Calculated properties

r²SCAN+U+rVV10 predicts that Au<sub>3</sub>FeCl<sub>6</sub> (P312) has a formation energy of -0.6 eV per atom.

PBE gives PtCo (I4<sub>1</sub>/amd) a magnetic moment of 1.1 μB per atom. In the lab, PtCo (tetragonal, P4/mmm) shows a saturation moment per atom of 1.18 μB.

HSE06 predicts that Li<sub>2</sub>SiO<sub>3</sub> (lithium metasilicate) (C222<sub>1</sub>) has a calculated band gap of 7.3 eV.

r2SCAN predicts that Mn2Fe2Cu (P4/mmm) has a formation energy of 0.0 eV per atom.

r2SCAN gives PdRhNi<sub>2</sub>Mn<sub>4</sub> (I4/mmm) a largest atomic moment of 3.83 μB, a magnetisation of 0.00 T, a size of the spin polarisation at Fermi level of 0.0 % and a lead of parallel spins over the best other order of -29 meV per magnetic atom.

r2SCAN gives AgCuSe (C2/m) a formation energy of -0.1 eV per atom.

PBE predicts that Sc<sub>2</sub>KF<sub>7</sub> (Cmmm) has a formation energy of -3.7 eV per atom.

PBEsol gives vulcanite (copper monotelluride) (Pmmn) a density of 7.21 g/cm³ and a states at Fermi level of 0.36 per eV per atom. When it is measured, the density is 7.09 g/cm³ (orthorhombic, 298 K).

r2SCAN gives NaGeNbO5 (C2/c) a shear modulus of 50 GPa and a Young's modulus of 126 GPa.

Slack's formula on r²SCAN's elastic constants predicts that CsFrSe<sub>2</sub> (Imm2) has a lattice thermal conductivity at 300 K by Slack's formula of 0.1 W/(m K).

HSE06+D3 predicts that ThMgN<sub>2</sub> (R-3m) has a calculated band gap of 2.2 eV.

r2SCAN predicts that AcPaO4 (P4/mmm) has a volume of 15 Å³ per atom.

r²SCAN+rVV10 gives WOsLiO<sub>6</sub> (P4<sub>2</sub>nm) a calculated least direct gap of 1.02 eV.

r2SCAN predicts that PtAu7In2 (Amm2) has a magnetic moment of 0.0 μB per atom.

r2SCAN predicts that Zr<sub>6</sub>Sb<sub>2</sub>As (P-62m) has a magnetic moment of 0.0 μB per atom.

r2SCAN predicts that Cd<sub>2</sub>Co<sub>2</sub>MgLu<sub>4</sub> (P2/m) has a density of 9.13 g/cm³, an energy above competing phases of 67 meV/atom, a cohesive energy of 3.61 eV/atom and a states at Fermi level of 0.56 per eV per atom.

PBE gives LuScO<sub>3</sub> (lutetium scandate) (R3c) a formation energy of -3.5 eV per atom.

r2SCAN gives AlBaH<sub>5</sub> (Pna2<sub>1</sub>) a density of 3.43 g/cm³, an energy above competing phases of -42 meV/atom and a cohesive energy of 2.92 eV/atom.

r²SCAN+rVV10 gives VAgK<sub>2</sub>Cl<sub>6</sub> (C2/m) a calculated band gap of 0.7 eV.

HSE06 predicts that FeOCl-type zirconium nitride chloride has a calculated band gap of 2.9 eV. Experimentally, ZrNCl (R-3m) has a band gap of 3.0 eV.

r2SCAN gives BaThO<sub>3</sub> (barium thorate) (Imma) a calculated band gap of 4.3 eV.

r2SCAN predicts that Cs2ZnF4 (I4/mmm) has a magnetic moment of 0.0 μB per atom.

r2SCAN predicts that HgPbO<sub>3</sub> (R-3c) has a magnetic moment of 0.0 μB per atom.

r2SCAN predicts that Ru<sub>2</sub>Sc<sub>3</sub>AgTe<sub>3</sub> (Imm2) has a magnetic moment of 0.0 μB per atom.

r2SCAN gives LiNaSb<sub>2</sub>O<sub>4</sub> (P-1) a density of 4.14 g/cm³, an energy above competing phases of 44 meV/atom and a cohesive energy of 4.04 eV/atom.

r2SCAN gives CoMg<sub>2</sub>H<sub>6</sub> (Fm-3m) a largest atomic moment of 0.41 μB, a magnetisation of 0.11 T and a size of the spin polarisation at Fermi level of 11 %.

r2SCAN gives Hg<sub>4</sub>OF<sub>6</sub> (P6<sub>3</sub>mc) a density of 9.81 g/cm³, an energy above competing phases of -1 meV/atom and a cohesive energy of 2.31 eV/atom.

r2SCAN gives Ag<sub>2</sub>Se (silver selenide) (Cmcm) (non-spin-polarized) a formation energy of -0.1 eV per atom. When Ag2Se (P212121) is measured, the formation enthalpy is -42.8 kJ/mol (at 298 K, by solid-state galvanic cell measurements).

r2SCAN gives LiCaFeF6 (P42/m) (element: Li) an energy above rivals once emptied of Li of 27 meV per atom.

r2SCAN gives Cu<sub>2</sub>Mn<sub>2</sub>AsP (C222) a largest atomic moment of 3.78 μB, a magnetisation of 0.00 T and a lead of parallel spins over the best other order of -328 meV per magnetic atom.

HSE06 predicts that KSb2O3I (R3m) has a calculated least direct gap of 4.21 eV.

r2SCAN predicts that IrBeCaO<sub>5</sub> (C2/c) has a calculated band gap of 0.5 eV.